DFT results

[DFT-PBEsol] TiAgAl2 (P-6m2): electron-phonon resistivity at 300 K = 23.3 uOhm cm
[DFT (LDA)] Hf4CN3 (Pm-3m) (remark: doubtful: it includes the strain energy of another functional's geometry): E_mix (ref. HfC and HfN, both Fm-3m) = -38.23 meV per atom
[DFT (LDA)] fluorite CaF2, biaxially strained by -2% in the (001) plane: orientationally averaged effective hole mass (harmonic average) = 1.916 m₀
[DFT-PBE] alpha-Al: average volume per atom = 16.5 Å3/atom; vs experiment: volume = 16.41 Å³/atom (diffraction)